According to GGA-PBE, the (110) surface of AlSb [F-43m] (8.8 Å film) has an ionization potential (IP) of 4.86 eV. Experimentally, the (110) surface of AlSb (F-43m) has an ionisation energy of 5.22 eV ((110) face).

At the GGA-PBEsol level, the (100) surface of HfO2 [P42/nmc] (5.4 Å film) shows an ionization potential (IP) of 4.65 eV.